DFT results

| Formula | Space group | Case | Method | Remark | Result | measured |
|---|---|---|---|---|---|---|
| Ba2SiTeSe3 | P21/m | - | PBEsol | - | electron effective mass m* 0.50 m_e | - |
| K2Se5 | C2/m | at 2 GPa | HSE06 | - | computed minimum vertical band gap 1.886 eV; harmonic mean of the directional hole effective masses 0.413 m_e | - |
| Ga4 Hf1 Zn2 Zr1 | I4/mmm, tetragonal | - | r²SCAN | - | density of electronic states g(E) within roughly 0.2 eV on either side of the Fermi level 0.240 states/eV per atom | - |
| Mn2CoSn3 | Cmmm | - | PBEsol+SOC | - | net magnetic moment μ 0.81 Bohr magnetons per atom | - |
| VPt3 | Pm-3m | +3% biaxial strain in the (001) plane | r²SCAN-L | doubtful | mean Fermi speed 2.432 10⁵ m/s | - |
| monoclinic L-histidine (C6H9N3O2) | - | - | r²SCAN+D3(BJ) | - | electron effective mass m* 3.73 m_e | - |
| perovskite KTO | - | (110) biaxial strain, ε = +1% | HSE06 | - | computed band gap Eg 3.43 eV | unstrained KTaO3 (perovskite, Pm-3m): band gap 3.5 eV |
| Co3 Nb2 Zn2 | R-3m, rhombohedral | ferromagnetic | r²SCAN-L | - | volume 14.1 Å^3/atom | - |
| BaTi2O5 (barium dititanate) | Pnma, orthorhombic | - | HSE06 | - | computed band gap Eg 4.47 eV | BaTi2O5 (C2): optical gap 3.4 eV (roughly, at an unstated temperature, from the optical absorption edge, on a single crystal) |
| Ba1 Cu1 Te2 | P4/nmm, tetragonal | - | r²SCAN | - | density of electronic states g(E) within roughly 0.2 eV on either side of the Fermi level 0.215 states/eV per atom | - |
| B1 Pt2 | Pnnm, orthorhombic | - | PET-OMat-S (machine-learned potential) | - | G_VRH 51.79 GPa; E_Hill 144.3 GPa; polycrystalline Poisson's ratio ν (Hill average) 0.394; longitudinal acoustic velocity (polycrystalline average) 4.205 km s⁻¹; polycrystalline transverse sound velocity 1.762 km s⁻¹; Debye temperature derived from elastic moduli 250.4 K | - |
| Fe1 Ir1 Ni1 V1 | Pmmm, orthorhombic | - | MACE-MPA-0 (machine-learned potential) | - | wavenumber of the lowest-lying optical phonon at the Brillouin zone centre (negative if imaginary) 146.5 cm⁻¹ | - |
| Cu1 K1 Se1 | P4/nmm, tetragonal | - | CAM-B3LYP | - | computed minimum vertical band gap 4.140 eV | - |
| C4H12AgN2O6 | C2/c, monoclinic | - | rVV10 | - | mass per unit volume 2.254 g/cc; mean nearest-neighbour distance 1.145 angstrom; lattice parameter a 14.48 angstrom; cell parameter along the b axis 5.581 angstrom; cell length c 11.66 angstrom; cell angle beta (conventional cell) 114.0 ° | - |
| Sb3 Sc2 Y1 | I4/mmm, tetragonal | - | PET-OMAD-S (machine-learned potential) | - | wavenumber of the lowest-lying optical phonon at the Brillouin zone centre (negative if imaginary) 56.18 cm⁻¹ | - |
| Mg3Y2O6 | R3m | - | HSE06 | - | volume 13.6 Å^3/atom | - |